Simulation summary

MACE-MPA-0 (machine-learned potential) run on B5Al3N8 [P3m1, No. 156] finished: atomic volume = 8 Å3/atom
PET-MAD-S 1.6 (machine-learned potential) run on tin silicide SnSi3 [Fmm2, No. 42], +3% uniaxial strain along [001] (remark: without LO-TO splitting) finished: ω_max(Γ) = 459 cm^-1
hybrid DFT (HSE06) run on copper scandium gallium oxide Cu2Sc3GaO8 [R-3m, No. 166], -1.5% biaxial strain in the (11-20) plane finished: total magnetic moment per atom = 0.1 μB per atom
GFN1-xTB (tight binding) run on SnSi3Ge4 [R3m, No. 160] finished: atomic volume = 24 Å3/atom
DFT-PBEsol run on Sr2HfTiO6 [P4/m] finished: E_form = -3.4 eV atom⁻¹
GFN1-xTB (tight binding) run on Mo2SSe3 [P-6m2, No. 187], +1.5% biaxial strain in the (0001) plane (remark: doubtful: it relaxed to a cell whose proportions differ from the given one's by over 8%) finished: atomic volume = 20 Å3/atom
DFT-PBE run on Pt3NiGe2Si2 [Pm] finished: atomic volume = 15 Å3/atom
DFT (LDA) run on GaAl3B2As6 [Cm, No. 8], -1.5% biaxial strain in the (001) plane finished: reciprocal of the direction-averaged inverse hole effective mass = 0.209 mₑ
GFN1-xTB (tight binding) run on brookite (titanium dioxide), +3% uniaxial strain along [010], other dimensions held (remark: doubtful) finished: effective mass of electrons = 2.95 mₑ [measured: unstrained TiO2 (anatase, I41/amd): electron mass = 1 m_e (approximate)]
DFT-PBE run on SnGeSi4 [P3m1, No. 156], +1.5% uniaxial strain along [1-100] finished: strain energy = 2.000 meV atom⁻¹, σ (uniaxial, tension positive) = 1.829 GPa
DFT-PBEsol run on niobium nitride Nb5N6 [P63/mcm, No. 193], -2% biaxial strain in the (11-20) plane finished: atomic volume = 11 Å3/atom [measured: unstrained Nb5N6 (P63/mcm): volume = 11.02 Å³/atom (diffraction)]
PBE+rVV10L run on Cd5HgS3Se3 [P3m1, No. 156] (remark: doubtful: it includes the strain energy of another functional's geometry) finished: E_form = -0.5 eV atom⁻¹